DFT results

| Crystal | Symmetry | System | Theory | Remark | Calculated bandgap [eV] | expt. |
|---|---|---|---|---|---|---|
| GaTaAs2Br2 | Pm | at 1.5 GPa | HSE06 hybrid DFT | - | 0.70 | - |
| ordered Mg0.25Zn0.75S | No. 221 | - | DFT-LDA | - | 0.00 | Mg0.25Zn0.75S (alloy, P63mc): band gap 3.95 eV (film, 300 K, optical transmission) |
| ordered WS1.5Se0.5 | No. 156 | - | HSE06 hybrid DFT | - | 1.37 | - |
| Sn3ZnO4 | Cm | - | r2SCAN meta-GGA | - | 1.32 | - |
| RbMg2AsSe | No. 119 | -1% (001) biaxial strain | HSE06 hybrid DFT | - | 1.42 | - |
| Sc2Ge2Te5 | P-3m1 | - | GW (G₀W₀@PBE) | - | 1.00 | - |
| Mg4SnO5 | No. 166 | - | DFT (PBE) | - | 0.68 | - |
| YIn2GaN4 | Cm | - | r2SCAN meta-GGA | - | 0.72 | - |
| MgZnSnO4 | No. 74 | - | WC | - | 1.51 | - |
| Al2GaSbAs2 | No. 71 | at 2 gigapascals | PW91 | - | 0.00 | - |
| Cd2SSe | Pmc21 | Pmc21 order with 67% unlike pairs | BLYP | - | 0.66 | - |
| C54 titanium digermanide | - | under +4.5% shear between [001] and [010] | optB88-vdW | - | 0.00 | unstrained TiGe2 (Fddd): band gap 0 eV (metallic, no gap) |
| ordered NiGe0.5Si0.5 | No. 26 | uniaxially strained by -0.5% along [010] | LDA (VWN) | - | 0.00 | - |
| InGaO3 | No. 161 | - | r2SCAN+rVV10 | - | 2.35 | InGaO3 (β-Ga2O3 type, C2/m): band gap 3.3 eV (approximate) |
| sodium phosphide (Na3P) | No. 225 | - | HSEsol | - | 1.31 | - |
| CoNiCuAl3 | No. 38 | - | r2SCAN meta-GGA | - | 0.00 | - |
| calcium nitride fluoride (Ca2NF) | No. 164 | - | GW (G₀W₀@PBE) | - | 2.43 | - |
| HfZr2TiSe8 | No. 10 | +1% (100) biaxial strain | rev-vdW-DF2 | - | 0.00 | - |
| PtAg3Sn4 | No. 10 | - | DFT (PBE) | - | 0.00 | - |
| ordered Cd0.625Zn0.375Te | No. 8 | - | HSE06@PBE | - | 1.38 | - |
| SiGeN2O | No. 9 | +2% [100] uniaxial strain, lateral dimensions fixed | HSE06@PBE | - | 4.94 | - |
| manganese(II) telluride (MnTe) | No. 225 | - | HSE06 hybrid DFT | not the ground state | 0.00 | MnTe (NiAs type, P63/mmc): band gap 1.27 eV |
| Al4TeSe2S | No. 156 | under +0.75% shear between [1-100] and [11-20] | PBE+D3(BJ) | - | 0.52 | - |
| PtSeTe | No. 156 | - | rSCAN | - | 0.00 | - |